Computed values

With r2SCAN with spin-orbit coupling, we obtain for Lu2Se2ClF (space group Cmcm) a spin splitting at the valence edge in r2SCAN of 0.000 meV, a Rashba coefficient of the valence edge in r2SCAN of 0.00 eV Å, a spin splitting at the conduction edge in r2SCAN of 0.000 meV, a Rashba coefficient of the conduction edge in r2SCAN of 0.00 eV Å and a valley splitting of the valence edge in r2SCAN of 0.000 meV.

Calculations on Li2CaGeO4 (space group I-42m) with r2SCAN, for one domain at 0 K yield a size of the longitudinal piezoelectric coefficient d along c of 0.0 pC/N.

With r2SCAN, we obtain for Ag2GeS3 (space group Cmc21) a volume of 22.4 Å³/atom. When Ag2GeS3 (Cmc21) is measured, the volume is 22.06 Å³/atom (diffraction).

Calculations on Nd3N2Se (space group P-3m1) with a learned potential, at 300 K with vibrations, on a structure that the potential relaxed and DFT didn't yield a volume at 300 K with vibrations by a learned potential of 19.35 Å³ per atom.

Calculations on NbP3O10 (space group P21) with r2SCAN yield an energy of formation of -2.39 eV/atom.

With r2SCAN, we obtain for Zr2PdSb3 (zirconium palladium antimonide) (space group P-4m2) a volume of 22.5 Å³/atom.

Calculations on AgGaGeSe4 (space group I-4) with r2SCAN yield an electronic permittivity of 7.26.

With r2SCAN, we obtain for the Fe-Os-Ir compound FeOsIr4 (space group P4/mmm) a root-mean-square Fermi velocity of 4.82 10⁵ m/s.

With G₀W₀@r2SCAN, we obtain for Ca4MgSi2N6 (space group C2/m) (start: r²SCAN) a least direct gap by G0W0 from r2SCAN of 4.42 eV and an excess of the least direct gap over the band gap by G0W0 from r2SCAN of 0.42 eV.

With HSE06, we obtain for Rb2(N3)I (space group P4/mbm) a calculated band gap of 5.32 eV.

With r2SCAN+rVV10, we obtain for the Li-Sn compound LiSn (space group P4/mmm) a volume of 20.4 Å³/atom. Measurements on LiSn (P2/m) find a volume of 20.53 Å³/atom (diffraction).

Calculations on YCuSi (yttrium copper silicide) (space group P63/mmc) (wavelength: 633, thickness: 10) with PBEsol yield a yellowness b* of 11, a chroma C* of 18, a share of sunlight that a flat surface absorbs of 45 %, a transmittance of daylight through a film 10 nm thick of 49 %, a width of the hyperbolic range of photon energy of 0.09 eV and a contrast of the reflectance between polarisations at 633 nm of 9 points.

With r2SCAN, we obtain for Li2SnAs2 (lithium tin arsenide) (space group Cmc21) a density of 4.46 g/cm³, an energy above competing phases of 39 meV/atom and a cohesive energy of 2.90 eV/atom.

With r2SCAN, we obtain for SnSbTe (space group P-3m1) a plasmonic quality −ε1/ε2 at 300 nm of 0.42, a reflectance at 300 nm of 50 %, a transmittance of daylight through a film 10 nm thick of 18 % and a contrast of the reflectance between polarisations at 300 nm of 5 points.

Calculations on LaCo4B4 (space group P42/n) with r2SCAN yield a volume of 10.7 Å³/atom.

With r2SCAN, we obtain for GeHPO3 (space group Pc) a density of 2.61 g/cm³ and a cohesive energy of 4.56 eV/atom.

With r2SCAN, we obtain for ZnScAlO4 (space group R3m) a calculated band gap of 3.80 eV.

With HSE06, we obtain for Hg3W7As2S12 (space group P-6) an energy of formation of -0.66 eV/atom.

With PBEsol, we obtain for TaO(AsO4) (space group Pnma) an energy of formation of -2.07 eV/atom.

With r2SCAN, we obtain for NiHfSe2 (nickel hafnium selenide) (space group P3m1) a density of 7.30 g/cm³, an energy above competing phases of 127 meV/atom and a cohesive energy of 5.06 eV/atom.

Calculations on the Zr-Re compound Zr2Re (space group I4/mmm) with r2SCAN yield a largest atomic moment of 0.27 μB, a magnetisation of 0.00 T, a size of the spin polarisation at Fermi level of 0.0 % and a lead of parallel spins over the best other order of -33 meV per magnetic atom.

With r2SCAN, we obtain for Nb3GaB5 (niobium gallium boride) (space group P-62m) an energy of formation of -0.45 eV/atom.

Calculations on Ca3SiO (space group Pnma) with HSE06 yield a volume of 20.9 Å³/atom. In experiments on it, the volume is 20.98 Å³/atom (diffraction).

Calculations on KSbP2S6 (space group P212121) with r2SCAN+rVV10 yield a net moment of 0.00 μB/atom.